DFT results

- Al2 As2 Ga1 Sb1 (I-4m2): DFT (PBE) directionally averaged hole effective mass (harmonic mean) 0.131 m_0
- marcasite-type iron diselenide: DFT (PBEsol) atomic volume 15.9 Å³ per atom; vs experiment: volume = 16.52 Å³/atom (198 K, diffraction)
- Ta2Si (I4/mcm): DFT (PBE) density of states within about 0.2 eV of the Fermi energy 0.554 states/eV per atom
- Ge1 Mg1 Na1 (P4/nmm): DFT (PBE) theoretical electronic band gap 0.00 eV
- ScAlAs2 (P3m1): DFT (PBEsol) static εr 13.4
- C2 Ta1 V1 (P-6m2): DFT (r2SCAN) E_form -0.21 eV/atom
- cubic sodium selenoantimonate (I-43m), (001) biaxial strain, ε = +1.5%: HSE06@PBE theoretical smallest valence-to-conduction band gap at the same k-point 2.002 eV
- zinc silicon nitride (R-3m), (0001) biaxial strain, ε = +1.6%: DFT (PBEsol) relative change in the (0001) interplanar spacing -0.639 %